Simulation summary

wurtzite gallium monophosphide (#186) by HSEsol -> computed minimum vertical band gap 2.136 eV [expt.: GaP (P63mc): band gap = 2.19 eV (nanostructure, film, 10 K, photoluminescence excitation)]
anatase-type zirconium oxide by GGA-PBEsol -> computed minimum vertical band gap 4.112 eV [expt.: ZrO2 (monoclinic, P21/c): smallest direct gap = 5.3 eV (electron energy loss spectroscopy)]